r2SCAN+rVV10 predicts that La4Th2C3 in P-3m1, trigonal has a cell volume per atom of 26.2 Å3/atom.
r²SCAN gives silver thioarsenate in Pmn2_1, orthorhombic a cell volume per atom of 22.6 Å3/atom. Experimentally, it has a volume of 22.33 Å³/atom (diffraction).
r2SCAN+rVV10 predicts that Cs2Sn2O3 in I213 has a cell volume per atom of 25.2 Å3/atom. As measured, Cs2Sn2O3 (Pnma) has a volume of 26.63 Å³/atom (diffraction).
r2SCAN+rVV10 predicts that Cu2SiSe3 in Cc, monoclinic has a cell volume per atom of 20.4 Å3/atom.
r2SCAN+rVV10 predicts that Cs2Zn3O4 in C2/c, monoclinic has a cell volume per atom of 16.4 Å3/atom.
r²SCAN predicts that LaIr2Si2 in P4/nmm has a cell volume per atom of 17.6 Å3/atom. Experiment gives LaIr2Si2 (I4/mmm) a volume of 17.18 Å³/atom (diffraction).
r²SCAN gives TlY2F7 in Cmmm, orthorhombic a cell volume per atom of 17.2 Å3/atom.
r2SCAN+rVV10 predicts that Mg2GeSe4 in I-4 has a cell volume per atom of 25.8 Å3/atom.
HSE06+D3 predicts that zirconium nitride fluoride in P-42_1m, tetragonal has a cell volume per atom of 12.2 Å3/atom.
GGA-PBE gives NaPt in P-6m2, hexagonal a cell volume per atom of 17.1 Å3/atom.
r²SCAN gives 3R-copper aluminum oxide a cell volume per atom of 9.9 Å3/atom. Measurements on it find a volume of 10.04 Å³/atom (diffraction).
r²SCAN predicts that Li6O2Te in Fd-3m, cubic has a cell volume per atom of 13.1 Å3/atom.
r2SCAN+rVV10 gives Ba3InN in Pm-3m (no spin) a cell volume per atom of 34.1 Å3/atom.
r²SCAN gives RbLuW2O8 in P-3m1, trigonal a cell volume per atom of 19.5 Å3/atom.
r2SCAN+rVV10 gives Ti2Ni2SnSb in R3m, rhombohedral a cell volume per atom of 17.0 Å3/atom.
r²SCAN predicts that Ba2RhTaO6 in P4/mmm, tetragonal has a cell volume per atom of 13.4 Å3/atom.